DFT results

r²SCAN+D3(BJ) run on cubic HfO6SiSr2(110) slab (Fm-3m), 5.5 Å thick film finished: VBM depth below vacuum = 4.86 eV
GGA-PBE run on tetragonal Mn-Fe-Ni compound MnFeNi2(100) slab (I-4m2), 7.1 Å thick film finished: electronic DOS in a window of about ±0.2 eV centered on the Fermi energy = 0.995 states/eV per atom, spin polarization near the Fermi level = -52.43 %, maximum atom-resolved spin moment = 3.852 Bohr magnetons
GGA-PBE run on orthorhombic titanium zinc silicide Ti2ZnSi(110) slab (Pmmm), 6.8 Å thick film finished: γ_surf = 1.64 J/m^2
r²SCAN run on C15 HfZn2 (Fd-3m), neutral H interstitial, 24-atom cell (remark: doubtful: the average over energy may be far from the value at the Fermi level itself, and can even change the other way) finished: electronic DOS in a window of about ±0.4 eV centered on the Fermi energy = 0.762 states/eV per atom
GGA-PBEsol run on BaHfAl4 (R3m), under +1% of biaxial strain in the (111) plane finished: electronic DOS in a window of about ±0.4 eV centered on the Fermi energy = 0.604 states/eV per atom
GGA-PBE run on fcc lanthanum metal(001) slab (Fm-3m), 10.2 Å thick film (remark: doubtful: it includes the strain energy of another functional's geometry) finished: γ_surf = 0.76 J/m^2
DFT-LDA run on face-centered cubic elemental rhodium finished: electronic DOS in a window of about ±0.4 eV centered on the Fermi energy = 1.352 states/eV per atom, unscreened plasma energy averaged over polarisation directions = 10.25 eV, mean ρ_0 × λ over crystal directions = 3.204 10⁻¹⁶ Ω m² [measured: plasma energy = 5.19 eV (from infrared Drude fit, optical); Rh (Fm-3m): product of resistivity and mean free path = 4.5 10⁻¹⁶ Ω m² (film, by Fuchs' model, Fuchs-Sondheimer fit of resistivity against thickness)]
GGA-PBEsol run on trigonal CNTa4 (P-3m1), O dopant on a C site (O_C), 1 out of 4 finished: cell length a = 3.091 Å, c = 9.704 Å, average of the 6 shortest interatomic distances from the doping site = 2.212 Å, volume change per atom = -0.224 %
GGA-PBEsol run on elemental bismuth-I(11-20) slab, 9.0 Å thick film finished: work function = 4.02 eV [measured: Bi (R-3m): work function = 4.22 eV (relatively uncertain value, photoemission)]
r²SCAN run on famatinite Cu3S4Sb, Zn dopant on a Cu site (Zn_Cu) (site 2 of 2), 8.33% Zn doping finished: electronic DOS in a window of about ±0.4 eV centered on the Fermi energy = 0.272 states/eV per atom
SCAN run on rhombohedral hafnium tantalum carbide HfTaC2 (R-3m), neutral Ta monovacancy (V_Ta), pure-element reservoirs, 32-atom supercell (remark: doubtful: it includes the strain energy of another functional's geometry) finished: energy of formation = 5.50 eV
GGA-PBE run on FeSi-type AlPt(001) slab, 4.9 Å thick film finished: average nearest-neighbour interatomic distance = 2.522 Å, height difference between the highest and lowest nuclei in the film = 3.118 Å, minimum interatomic distance = 2.500 Å
SCAN run on α-strontium disilicide(001) slab, 8.2 Å thick film (remark: doubtful: it includes the strain energy of another functional's geometry) finished: γ_surf = 0.95 J/m^2
r²SCAN+rVV10 run on YTaBr7Cl (P1) (remark: doubtful: it includes the strain energy of another functional's geometry) finished: mixing energy relative to YTaCl8 and YTaBr8 in the P2 structure = 0.009 meV per atom
r²SCAN run on YNiSb (F-43m), neutral Ni-on-Sb antisite, 24-atom cell, from the pure elements finished: energy of formation = 4.04 eV
GGA-PBEsol run on Al3Ag (Pm-3m), (111) surface, 9.3 Å film finished: γ_surf = 0.73 J/m^2